Calculated properties

Within HSE06@PBE, a (110)-oriented surface of Ba₂YNbO₆ (space group Fm3̄m) (5.9 Å thick) is found to have a computed band gap of 3.68 eV. As measured, bulk Ba2YNbO6 (Fm-3m) has a band gap of 3.8 eV (powder, diffuse reflectance).

A 2D form of beta-HfNBr (space group R3̄m) (2-layer-thick film) was studied in PBE+D3(BJ), where its computed band gap equals 1.94 eV.

Within r2SCAN, a (100)-oriented surface of Zr₃Ta₂C₅ (space group R3̄m) (8.4 Å thick) is found to have a computed band gap of 0.00 eV.

A (112̄0)-oriented surface of ferroelectric LiNbO₃ (space group R3c) (7.7 Å thick) was studied in vdW-DF-cx, where its computed band gap equals 2.80 eV. In the lab, bulk LiNbO3 (R3c) shows an optical gap of 3.8 eV (single crystal, onset of fundamental absorption, approximate).

Within HSE06@PBE, Ga₂SeS (space group P3m1) is found to have a computed band gap of 1.88 eV.

A (112̄0)-oriented surface of MgZnSSe (space group P3m1) (4.1 Å thick) was studied in HSEsol, where its computed band gap equals 4.07 eV.

Within PBEsol, a (112̄0)-oriented surface of Sn₂GeSi (space group P3m1) (6.4 Å layer with hydrogen surface passivation) is found to have a computed band gap of 1.63 eV.

Within PBEsol, the (001) surface of AgCuSn (space group I4/mmm) (6.3 Å film) is found to have a computed band gap of 0.00 eV.

Within LDA, a (110)-oriented surface of body-centered cubic W (9.0 Å thick) is found to have a computed band gap of 0.00 eV. As measured, bulk W (Im-3m) has a band gap of 0 eV (a metal, no gap).

CuAu-ordered GaAlAs₂ was studied in r2SCAN, where its computed band gap equals 1.42 eV.

Within LDA, α-GaN is found to have a computed band gap of 1.90 eV. Experiment gives it a band gap of 3.4 eV (bulk).

Hf₂GeSi₃N₈ (space group Pm) was studied in HSE06@PBE, where its computed band gap equals 3.57 eV.